Calculated properties

At the PBE0-D3(BJ)//ωB97X-D3(BJ) level, gaseous Ir(CO)(CNMe) (name: carbonyl(methyl isocyanide)iridium) (remark: not checked against measurements; includes a large, rough spin-orbit shift) shows a vertical electron affinity of 0.47 eV.

At the r²SCAN level, the recoil ejection of Cl from the surface of Si(100)-(2×1), with one H on each dimer atom, then modified (added HCl: 1.7 per nm²) (kick along the outward normal to the Cl atom, which has 1 Cl-Si bond to the surface and is outermost, 1.18 nm² cell at 0 K) (remark: on a coarse k-mesh that may miss the band edges) shows a calculated band gap of the slab (before the kick) of 1.76 eV.

At the RPBE level, a Re_Si center in MoSi2 (#139) (remark: not checked against measurements) shows a formation energy relative to that of Re's most stable site (extreme Mo-rich limit, where a native defect costs no energy) of 0.12 eV, a formation energy relative to that of Re's most stable site (extreme Si-rich limit, where a native defect costs no energy) of 8.15 eV and a formation energy relative to that of Re's most stable site (chemical potentials midway between their two extremes) of 4.13 eV.

At the r2SCAN+rVV10 level, free-standing h-BN monolayer with one hexagonal ring removed and its 6 rim atoms each terminated with one H, plus one Re adatom (transition-state structure for through-plane migration across the sheet) (remark: the path didn't fully converge) shows a distance from the sheet's mid-plane of 1.00 Å, a Bader charge of Re of 0.32 e, a Hirshfeld moment of Re of 4.33 μB, a net spin moment of 5 μB, a shortest Re-H distance of 1.77 Å and a shortest Re-B distance of 2.17 Å.

According to GGA-PBEsol, fluorine interstitial at an ⟨a⟩ edge dislocation with {10-10} glide plane in Ti (#194) (dislocation with 1/3⟨11-20⟩ Burgers vector on the (1-100) slip plane, line sense along [0001], supercell length 9.2 Å per defect along the line) has a distance from F to its nearest atom (at the core) of 2.14 Å, a Löwdin charge of F (at the core) of -0.40 e, a distance of its best site from the core's centre of 4.3 Å and an excess Voronoi volume of its best site in the clean core of 4.2 %.

At the r2SCAN on r2SCAN+rVV10 geometries level, the reaction Si-CH3 + H2O → Si-OH + CH4 of one molecule with one Si-CH3 bond in amorphous carbon-doped silicon oxide (SiCOH) with a methyl/Si molar ratio of unity (represented by Si22C22O33H66) (site selected as typical, Si–C distance 1.84 Å, first shell of 3 O and 1 C for the attacked Si, 3 H and 1 Si for the leaving C, Si–C–neighbor angles 109°, 111°, 113°) (remark: barely checked against measurements; the glass is a bond-switching model; probably about 0.2 eV too low, to judge by coupled cluster on molecules) shows a transition-state energy (relative to the free gas and the empty glass) of 2.01 eV and an activation barrier (from the molecule's lowest state beside the bond) of 1.96 eV.

At the GGA-PBEsol level, Ti2AlN (P63/mmc) shows a lattice constant a of 2.9641 Å and a lattice constant c of 13.5338 Å. Experimentally, it has a = 2.989, c = 13.615 Å (powder, XRD).

According to ωB97M-V//PBE0-D3(BJ), the gas-phase reaction Ge(NH2)2(NMe2)2 → Ge(NH2)(NMe2)2 + NH2 (remark: not checked against measurements) has a bond dissociation enthalpy at 298 K of 361.8 kJ/mol, a Gibbs energy of reaction at 298 K and 1 bar of 310 kJ/mol, a Gibbs energy of reaction at 500 K and 1 bar of 274 kJ/mol and a Gibbs energy of reaction at 700 K and 1 bar of 238 kJ/mol.

At the r²SCAN level, an O atom (bonded to 1 In, 2 Ga and 1 Zn; 2.64 Å from the defect) at interstitial H (charge +1; as a hydroxyl; nearest metals Ga at 2.4 Å, Ga at 2.4 Å, Zn at 2.4 Å, Ga at 2.7 Å and Zn at 2.9 Å) in amorphous 1:2:1 indium-gallium-zinc oxide (remark: not checked against measurements; a learned potential made the glass; without the cell's charged background, about 0.2 eV higher per unit of positive charge; with the core hole its sign may differ) shows an initial-state O 1s binding-energy shift (relative to its element's mean in the defect-free film) of 0.34 eV and an initial-state O 1s binding-energy shift (relative to the same atom without the defect) of 0.18 eV.

According to ωB97M-V//r2SCAN+rVV10, Sn(OtBu)4 adsorbed on hydroxylated α-Al2O3(0001), with 15.3 bridging OH per nm² (molecularly adsorbed at 0.73 per nm²) (remark: not checked against measurements) has an adsorption energy (negative if bound) of -1.07 eV.

At the transition-state theory on r2SCAN+rVV10 level, the reaction N-H* + Ru(tmm)(CO)3 → N-Ru(CO)3(tmm·H)* (Ru(tmm)(CO)3 = tricarbonyl(trimethylenemethane)ruthenium) at a full inhibitor layer of trichloro(propyl)silane (bound by Si(nPr)Cl3 + H* → SiC3H7Cl2* + HCl; 2.6 per nm²), less one molecule per cell, on amorphous Si3N4, surface groups: 4.3 NH2/nm² + 4.3 NH/nm² (A = 1.16 nm², P = 10 Pa) (remark: not checked against measurements; from a constrained structure, not a true saddle; its edge-sharing tetrahedra may be unusually reactive; one patch of a glass that a learned potential made; the slab has a lower form; the true top may be higher; with estimated vibrations) shows a log10 of the prefactor of the reaction from the adsorbed state in s⁻¹ (250 °C) of 13.2 and a log10 of the rate constant of the reaction from the adsorbed state in s⁻¹ (250 °C) of -1.7.

According to HSE06 (relaxed in HSE06), amorphous Ga2O3 with one O atom replaced by N (at an O site with original Ga–O bond lengths of 1.85, 1.85 and 1.96 Å) (remark: a learned potential made the glass; not checked against measurements, and a related check on crystals missed; one site in one model) has an effective correlation energy U of 0.29 eV.

At the B2GP-PLYP-D3(BJ)//ωB97X-D3(BJ) level, the gas-phase dissociative electron attachment e⁻ + CoCp(CO) → Co(CO) + Cp⁻ (remark: not checked against measurements) shows a thermochemical threshold energy at 0 K of 2.24 eV.

According to r2SCAN on r2SCAN+rVV10 geometries, a C atom (in C7H6O; bonded to H, O and C, and to O of the surface) of reacted benzaldehyde (inserted into a surface Si-O bond) on dehydrated a-SiO2 (strained, exposed Si sites, 1.4 free OH nm⁻²) (at a coverage of 0.69/nm²) (remark: one small patch, and a learned potential made the glass; the surface is metastable, as it has a lower form; other products may be lower) has a Bader charge of C (ground state) of 1.12 e, a Bader charge of C (with the core hole, counting its charge) of -0.04 e and an adsorbate's gain of Bader electrons with the core hole (which overstates the charge transfer) of 0.57.

At the HSE level, wurtzite AlN alloyed with In and Lu at 8.33% and 8.33% of the cation sites, respectively (unstressed, disorder represented by a single Al40In4Lu4N48 quasirandom cell) (remark: the same calculation in r2SCAN+rVV10 missed its lab check) shows an electromechanical coupling kt² of 7.8 %.

According to RPBE//rev-vdW-DF2, the reaction Ru(chd)* + O* → Ru* + cyclo[CH(O)CH2CH2CHCHCH]* on Ru(0001) (chd: 1,3-cyclohexadiene) has an activation barrier from the separately adsorbed reactants of 2.83 eV.

At the PBE0-D3(BJ) level, the gas-phase reaction MoOF3 → MoF3 + O (remark: not checked against measurements) shows a bond dissociation enthalpy at 298 K of 563.7 kJ/mol and a reaction entropy at 298 K and 1 bar of 124 J/(mol K).

At the transition-state theory on r2SCAN-D4//PBE0-D3(BJ) level, the gas-phase reaction SiEt(OMe)3 → SiH(OMe)3 + C2H4 (remark: not checked against measurements) shows a log10 of the high-pressure rate constant in s⁻¹ (200 °C) of -24.3, a log10 of the high-pressure rate constant in s⁻¹ (300 °C) of -17.8 and a log10 of the high-pressure rate constant in s⁻¹ (400 °C) of -13.3.

According to HSE06 on r2SCAN geometries, an O atom (bonded to 3 In and 2 Zn at 2.05 to 2.33 Å) in a-In-Zn-O (cation ratio In:Zn = 1:2) (pristine structure from quench run 1) (remark: such values missed their lab check; a learned potential made the glass) has a quadrupole coupling C_Q of ¹⁷O of -2.54 MHz.

According to vdW-DF2, SiCl4 on an otherwise clean Ni(100) surface (molecularly adsorbed at 1.04 per nm²) (remark: the same calculation in r2SCAN+rVV10 missed its lab check; at best metastable, as a reacted form is lower in r2SCAN+rVV10) has an adsorption energy (negative if bound) of -0.40 eV.

According to optB88-vdW//rev-vdW-DF2, the elementary step *MoCl4 + *BH2 → *MoCl3 + *BH2Cl on the Mo(110) surface (remark: the same calculation in rev-vdW-DF2 missed its lab check; only an estimate, as no saddle converged; the top lies below the separated reactants or products) has an activation barrier from the separately adsorbed reactants of 1.13 eV.

According to HSE, the (Ge_Si–Vac_C) defect complex in 4H-SiC (4H polytype, charge +1, spin 1/2, on the hexagonal site of Si and the quasi-cubic site of C, about Cs symmetry, nucleus: C with 4 Si at 1.85 to 1.89 Å, 1.85 Å from the atom with the most spin, mean of 2 alike) has an isotropic ¹³C hyperfine coupling a of 15.5 MHz, an axial ¹³C hyperfine coupling b (A∥ = a + 2b) of 3.03 MHz, a net spin on the atom (in its Voronoi cell) of 0.031 electrons, a net s spin on the atom (in its PAW sphere) of 0.003 electrons and a net p spin on the atom (in its PAW sphere) of 0.013 electrons.

At the DD-PBE0 level, an O vacancy in amorphous Ga-Zn oxide (Ga:Zn = 1:1) (162-atom sample no. 2) (remark: a learned potential made the glass; not checked against measurements; corrected for the glass's own relaxation) shows a long-range migration barrier from the deepest site (charge +2) of 1.91 eV.

According to RPBE on r2SCAN+rVV10 geometries, a short-circuited TaN(111)/ZnO(0001)/TaN(111) capacitor with a wurtzite film and N-terminated electrodes (sharp-interface monodomain model, 8 cation planes, TaN (NaCl prototype, Fm-3m) strained to the film's in-plane cell) (remark: the same calculation in r2SCAN+rVV10 missed its lab check; an electrode reconstructed; sensitive to the k-mesh; carriers spilled into the film in r2SCAN+rVV10, so barriers and fields reflect a pinned band edge, not the interface; includes any change in the interface's bonding) has a change in the electron barrier on polarization switching (pointing away from the electrode minus toward it) of -0.65 eV.

According to LDA on r2SCAN geometries, [100](001) slip in NiSi2 (#225) (interplanar spacing at the slip plane 1.39 Å, 2% biaxial compressive strain in the slip plane) (remark: not checked against measurements) has a unstable stacking fault energy (relaxed only along the normal) of 1681 mJ/m².

At the HSE06 at r2SCAN's lattice level, the (Vac_O–H_i) defect complex in polar orthorhombic HfO2 (#29) (charge +1, at a 3-fold site of O, C1 symmetry, local vibrational mode: the 3rd highest of 3) (remark: the H fills the vacancy; may lie within the host's longitudinal optical band) shows a harmonic wavenumber of 809 cm-1.

According to r2SCAN+rVV10, wurtzite AlN with 8.33% In on the cation sublattice (biaxially strained (+1%) (0001) film, single Al44In4N48 SQS, coherent polarization reversal through the layered hexagonal phase) (remark: this method missed its lab check; real films switch at far lower fields) has an intrinsic coercive field from the path's steepest slope (forward) of 35.7 MV/cm and an intrinsic coercive field from the path's steepest slope (backward) of 35.6 MV/cm.

According to LAK on r2SCAN geometries, an H atom (of a hydroxyl; nearest O at 0.995 and 1.71 Å; its O has Zn at 1.95 Å (which has 4 O), Zn at 2.04 Å (2 O), Zn at 2.08 Å (5 O)) at interstitial H (charge -1; as a hydroxyl; nearest metals Zn at 2.4 Å, Zn at 2.5 Å, Zn at 2.6 Å, Zn at 2.8 Å and Ga at 2.8 Å) in amorphous Ga-Zn oxide (Ga:Zn = 2:1) (remark: such values missed their lab check, which had only other elements; a learned potential made the glass; metals trap two of the electrons, and in HSE06 such forms are almost never as stable as charge +1; includes a lasting rearrangement of the glass) has a quadrupole coupling C_Q of ²H of 0.204 MHz and a field-gradient asymmetry η of 0.01.

According to r²SCAN, N-doped amorphous In-Ga-O (one N_O, In:Ga = 1:5) (at an O site with original Ga–O bond lengths of 1.84, 1.90 and 1.98 Å) (remark: a learned potential made the glass; not checked against measurements, and a related check on crystals missed; a single hole may be bound too weakly; one site in one model; includes a lasting rearrangement of the glass) has a transition level below conduction band (0/-1) of 0.87 eV and a transition level above valence band (0/-1) of 1.22 eV.

According to vdW-DF2, SiMe3(OMe) adsorbed on bare RuO2(110) (molecularly adsorbed at 0.85 per nm²) (remark: at best metastable, as a reacted form is lower in r2SCAN+rVV10) has a shortest bond from adsorbate O to surface Ru of 2.29 Å.

According to B3LYP-D4/C-PCM, the intermediate in the aqueous cleavage of the Si-P bond of SiH2(OH)-PH2 (a cluster model of phosphorus-doped silicon) by HF2⁻ (3 further explicit waters, etchant at 1 mol/L, associative path; at this point: adduct) has a Si-P distance (bond to the leaving group) of 2.290 Å, a Si-F distance (new bond) of 1.763 Å and an angle between the new bond and the bond to the leaving group of 90 degrees.

According to r²SCAN, polar orthorhombic (Pca21) HfO2 with Y on 6.25% of the cation sites and compensating vacancies on 1.56% of the O sites (film orientation (001), +1% biaxial strain, Hf30Y2O63 simulation cell, one quasi-random structure) (remark: not checked against measurements) has a lattice constant a of 5.313 Å, a lattice constant b of 5.096 Å and a lattice constant c of 5.059 Å.